Simulation summary

crystal	space group	case	method	remark	result	measured
cobalt palladium silicide CoPd3Si8	Pmmm	-	MACE-MPA-0 (machine-learned potential)	without LO-TO splitting	highest Γ-point phonon frequency 333 cm⁻¹	-
ordered Mg0.5Zn0.5O	P3m1	(0001)-plane biaxial strain: -2%	HSE06@PBE	-	computed VBM–CBM gap 3.5 eV	Mg0.5Zn0.5O (alloy): band gap 4.5 eV (film, metastable solid solution)
yttrium scandium gallium nitride Y3Sc2GaN6	P3m1	-	DFT-PBE	-	mass density 5.510 g/cc; mean nearest-neighbour (NN) spacing 2.321 Å; lattice parameter a 3.330 Å; lattice constant c 16.02 Å; average distance from the Ga site to its 6 nearest neighbors 2.252 Å	-
cubic perovskite barium zirconium oxide	-	+2.4% uniaxial deformation along [111], cell otherwise fixed	DFT-r2SCAN	-	computed lowest direct bandgap 3.907 eV	unstrained BaZrO3 (cubic perovskite, Pm-3m): smallest direct gap 4.86 eV (UV-visible transmittance)
barium hafnium tungsten sulfide BaHf2W2S6	P4/mmm	-	RPBE	-	density of states within about 0.4 eV of the Fermi energy 0.282 states/eV per atom	-
rubidium scandium silver chloride Rb2ScAgCl6	P4/mmm	+3% uniaxial strain parallel to [110]	DFT-HSE06	-	computed lowest direct bandgap 3.748 eV	-
AlB2P3	P-6m2	-	DFT (LDA)	-	density of states within about 0.4 eV of the Fermi energy 0.240 states/eV per atom	-
IrPdNi2Si4	Pm	-	PET-OMat-S (machine-learned potential)	-	formation energy from the elements -0.5 eV/atom	-